| formula | space group | functional | result | experiment |
|---|---|---|---|---|
| WRu4Ga3 | R-3m | Ziman's formula (on r2SCAN's electron-phonon coupling, with PBEsol's spin-orbit correction) | phonon-limited TCR at 300 K (r2SCAN, including any SOC correction) 0.365 % per K | - |
| Na₅Cu₃HAs₄O₁₆ | No. 2 | r2SCAN+U | bulk modulus B 69 GPa | - |
| KIO3 | R3c | r2SCAN | volume 17.7 Å³ per atom | KIO3 (P1): volume = 17.76 Å³/atom (diffraction) |
| C49 HfSi2 | Cmcm | r2SCAN | volume 16.2 Å³ per atom | volume = 16.23 Å³/atom (diffraction) |
| (001)-oriented Cu₂Al₂Te₃S surface | No. 5 | r2SCAN | specific surface energy 0.43 J/m² | - |
| RbY₃S₄ | No. 194 | r2SCAN | density 4.15 g/cc; E_compound − E_competing phases 11 meV atom⁻¹; E_coh per atom 5.32 eV/atom; total DOS at the Fermi energy 0.33 per eV per atom | - |
| ilmenite CoTiO₃ | - | r2SCAN+rVV10 | formation enthalpy -2.53 eV/atom | formation enthalpy = -291.5 kcal/mol (298 K) |
| Zn₃TeS₂ | No. 9 | r2SCANh | volume 22.3 Å³ per atom | - |